Calculated properties

## SnO2 (P3_121), (0001) surface plane, film 12.5 angstroms in thickness
PBEsol+D3(BJ) results
electron affinity χ: 5.79 eV
measured: SnO2 (phase not stated): electron affinity 4.3 eV (conduction band minimum relative to vacuum)

## Ge3SSeTe (P3m1), (11-20) surface plane, film 4.0 angstroms in thickness
WC results
electron affinity χ: 3.79 eV

## GeBi2Se2Te2, 2D sheet
PBE results
electron affinity χ: 5.04 eV

## ε-InSe, 2D sheet, layer count 3
r2SCAN+rVV10 results
electron affinity χ: 4.61 eV
measured: InSe (layered, R3m): electron affinity 4.45 eV (few layers)

## KO3Br, film with its surfaces parallel to the (11-20) planes, thickness t ≈ 12 Å
r²SCAN results
electron affinity χ: 2.19 eV

## AlVC2 (P6_3mc), (10-10) surface plane, film 5.7 angstroms in thickness
PBEsol results
electron affinity χ: 4.82 eV

## vacancy-ordered double perovskite Cs2PbCl6, (111) surface plane, film 12.5 angstroms in thickness
PBE+D3(BJ) results
electron affinity χ: 5.33 eV

## InGaAlN3 (Cm), (010) surface plane, film 8.1 angstroms in thickness
HSE06@PBE results
electron affinity χ: 4.00 eV

## Bi2Te2Se (R-3m), 2D sheet, layer count 2
PBE+D3 results
electron affinity χ: 4.59 eV

## chalcopyrite CdGeAs2 (I-42d), (110) surface, 6.3 Å film
MS2 results
electron affinity χ: 4.79 eV

## CsNC (Amm2), (010) surface plane, film 14.4 angstroms in thickness
r²SCAN results
electron affinity χ: 1.16 eV

## rutile GeO2 (P4_2/mnm), (100) surface plane, film 8.8 angstroms in thickness
HSE06@PBE results
electron affinity χ: 5.73 eV

## Cd2HgS2Se (P3m1), (11-20) surface plane, film 6.4 angstroms in thickness
HSE06@PBE results
electron affinity χ: 4.23 eV

## Bi2Sb2Se3Te3 (Cm), (010) surface plane, film 4.2 angstroms in thickness
PBE results
electron affinity χ: 3.44 eV

## Y2HfGeO7 (Cm), (010) surface plane, film 4.6 angstroms in thickness
PBEsol results
electron affinity χ: 1.74 eV

## 1T-HfSe2 (P-3m1), sheet, 3 layers
PBE results
electron affinity χ: 5.06 eV